With r2SCAN, we obtain for BiPt3O6 (space group Cmmm) a 400–700 nm absorption cross section per volume of a sphere in water in the small-particle limit of 10 μm²/μm³ and a 700–1350 nm absorption cross section per volume of a sphere in water in the small-particle limit of 8.0 μm²/μm³.
As measured, NaSb5O8 (P-1) has a volume of 16.66 Å³/atom (diffraction). With r2SCAN, we obtain for NaSb5O8 (space group P-1) a V/N of 17.3 Å³/atom.